First-principles data

- Ga3NPAs in #156, +2.4% biaxial strain in the (11-20) plane: DFT (PBEsol) volume 18 Å3/atom
- WPI in #187, at 1 GPa: r2SCAN+rVV10 volume 20 Å3/atom
- In2AlAs2Sb in #156: DFT (PBEsol) volume 28 Å3/atom
- Si2N2O in #36: PET-OMAD-S (machine-learned potential) volume 12 Å3/atom; vs experiment: volume 11.70 Å³/atom (diffraction)
- Cd2Os2O7 in #227: PET-OMAD-S (machine-learned potential) volume 12 Å3/atom
- ordered Sc0.75In0.25N in #65, +1.2% biaxial strain in the (001) plane: DFT (PBEsol) volume 12 Å3/atom
- BaSrCd4As4 in P-3m1, at 1 GPa: DFT (PBE) volume 27 Å3/atom
- ordered SnS0.5Se0.5 in #31: r2SCAN+rVV10 volume 26 Å3/atom
- YSbTeSe in R3m: SevenNet-l3i5 (machine-learned potential) volume 29 Å3/atom
- TiGe2 in #139: DFT-LDA volume 16 Å3/atom; vs experiment: TiGe2 (Fddd): volume 15.97 Å³/atom (diffraction)
- SiC in P3m1: PBE+rVV10L volume 10 Å3/atom; vs experiment: SiC (R3m): volume 10.35 Å³/atom (diffraction)
- ScGaS3 in P3m1, at 1.5 GPa: PBE+D3(BJ) volume 20 Å3/atom
- BaSnO2 in #99: DFT (PBE) volume 19 Å3/atom
- coesite (SiO2): non-SCC DFTB (tight binding) volume 11 Å3/atom; vs experiment: volume 11.45 Å³/atom (diffraction)
- YTaAg2Cu8 in #160, +1% biaxial strain in the (0001) plane: SevenNet-l3i5 (machine-learned potential) volume 14 Å3/atom
- ZrTaC2 in #227: DFT (PBEsol) volume 12 Å3/atom